Calculated properties

- ZnAl4As4Se (R3m): r2SCAN+rVV10 energy of formation -0.6 eV/atom
- Y3SbTe2 (Immm): r2SCAN+rVV10 energy of formation -1.5 eV/atom
- trigonal Li1 Lu1 S1 Te1 (#156): r²SCAN energy of formation -1.7 eV/atom
- rhombohedral Ca1 Co1 F6 (#148): r2SCAN+U energy of formation -2.7 eV/atom
- rhombohedral O12 Te1 Tl6 (#148): r2SCAN+rVV10 energy of formation -1.0 eV/atom
- CuSc5S8 (F-43m): r²SCAN energy of formation -2.0 eV/atom
- orthorhombic Ba2 In1 Te5 Y1 (#36): HSE energy of formation -1.5 eV/atom
- CdAl4Sb4S (I-4): r2SCAN+rVV10 energy of formation -0.3 eV/atom
- tetragonal S1 Si1 Th2 (#141): r²SCAN energy of formation -1.4 eV/atom
- V12CrSi3 (Pmmm): r²SCAN energy of formation -0.4 eV/atom
- AgZnGaS3 (I-42d): HSE energy of formation -0.7 eV/atom
- cubic Co1 Mn1 (#221): r2SCAN+rVV10 energy of formation -0.1 eV/atom
- monoclinic Cu2 S1 Se2 Sn1 (#9): r²SCAN energy of formation -0.4 eV/atom
- monoclinic O8 Sn1 Ti3 (#3): r2SCANh energy of formation -3.0 eV/atom
- Lu3Cu4Si4 (Immm): r²SCAN energy of formation -0.7 eV/atom
- β-diniobium nitride (#162): r²SCAN energy of formation -1.1 eV/atom; vs lab value: formation enthalpy -255.6 kJ/mol (298.15 K, combustion bomb calorimetry)